First-principles data

| compound | space group | case | method | remark | result | lab value |
|---|---|---|---|---|---|---|
| InGaSSe | P3m1, trigonal | - | PET-OMAD-S+D3(BJ) (machine-learned potential) | - | volume 23.8 Å³/atom | - |
| Cu2CdSnO4 | P312, trigonal | neutral Cu vacancy (V_{Cu}), 24 atoms per supercell | r²SCAN | doubtful | density of states within about 0.4 eV of the Fermi level 0.275 states/eV per atom | - |
| TiNbAl6 | C2/m | - | GGA-PBEsol | - | density of states within about 0.4 eV of the Fermi level 0.319 states/eV per atom | - |
| Na6Mn2C2AsPO14 | Pm, monoclinic | - | HSE | doubtful: it includes the strain energy of another functional's geometry | energy of mixing from Na3MnCPO7 and Na3MnCAsO7 in the P21/m structure 1.852 meV/atom | - |
| Pt2SSe3 | Pm, monoclinic | - | optB88-vdW | - | density of states within about 0.2 eV of the Fermi level 0.100 states/eV per atom | - |
| Hf4CN3 | Pm-3m, cubic | neutral Hf vacancy (V_{Hf}) (next to 6 N), 32 atoms per supercell | GGA-PBE | - | density of states within about 0.4 eV of the Fermi level 0.219 states/eV per atom | - |
| 1T-tin diselenide | - | - | HSEsol | - | computed band gap 0.86 eV | band gap = 1.0 eV (1T layered hexagonal (trigonal), optical absorption) |
| NaPb | P4/mmm, tetragonal | - | GGA-PBEsol | - | lattice constant a 3.369 Å; lattice constant c 4.834 Å; density 6.965 g/cm³; mean distance to the nearest neighbour 3.369 Å; shortest distance between two atoms 3.369 Å | - |